Computed values

Compound; Symmetry; System; Theory; Volume [Å³ per atom]; lab value
rhombohedral Zn₂CdMg₂O₅; R3m, No. 160; -; PET-OMAD-S (machine-learned potential); 12.6; -
rhombohedral ordered Mg₀.₅Zn₀.₅O; R3̄m, No. 166; +2% biaxial strain in the (0001) plane; rigid-ion Morse (force field); 9.5; -
monoclinic Ti₆ZrN₇; C2/m, No. 12; +0.75% biaxial strain in the (001) plane; SevenNet-l3i5 (machine-learned potential); 10.1; -
Nb3Cu; Pm-3m; -; DFT-PBEsol; 16.1; -
monoclinic Zn₃Cd₄BeTe₈; Pm, No. 6; +2% biaxial strain in the (100) plane; DFT (LDA); 29.7; -
Hf3NbO8; Pm-3m; -; DFT-PBEsol; 10.4; -
CaCuO2; P4/mmm; -; DFT-PBEsol; 11.6; -
hexagonal PbLaP; P6̄m2, No. 187; -; AM05; 26.2; -
monoclinic BaNCTeCl; P2₁/m, No. 11; -2.4% biaxial strain in the (100) plane; PET-OMat-S (machine-learned potential); 27.4; -
rhombohedral Zn₂Cd₂MgTe₅; R3m, No. 160; -; MACE-MPA-0 (machine-learned potential); 33.5; -
monoclinic GaScY₆N₈; P2/m, No. 10; +1.2% biaxial strain in the (001) plane; PET-OMAD-S (machine-learned potential); 13.5; -
alpha-PbCsCl₃; -; -; DFT-PBE; 37.8; volume = 35.22 Å³/atom (diffraction)